crystal & symmetry & functional & volume [Å³/atom] & experimental value \\
\hline
Ag & Fm-3m & PET-OMAD-S (machine-learned potential) & 16.6 & volume = 17.06 Å³/atom (diffraction) \\
ordered Zn0.5Cd0.5Si0.5Ge0.5O3 & R3 & MACE-MPA-0 (machine-learned potential) & 9.8 & - \\
ordered SnS0.5Se0.5 & P2_1/m & rev-vdW-DF2 & 26.0 & - \\
Al7P3Sb3As & P1 & DFT (PBE) & 24.8 & - \\